{"formula": "marcasite-type osmium diphosphide", "sg": "#58", "xc": "r²SCAN", "volume [Å³/atom]": 15, "lab value": "volume 14.64 Å³/atom (diffraction)"}
{"formula": "Nb2ZrPb3O9", "sg": "#123", "case": "+1% (001) biaxial strain", "xc": "PET-OMat-S (machine-learned potential)", "volume [Å³/atom]": 14}
{"formula": "CaMnO3", "sg": "P63/mmc", "xc": "CHGNet 0.3.0 (machine-learned potential)", "remark": "not the ground state", "volume [Å³/atom]": 12}
{"formula": "Al4CuRu", "sg": "#65", "xc": "PBEsol", "volume [Å³/atom]": 14}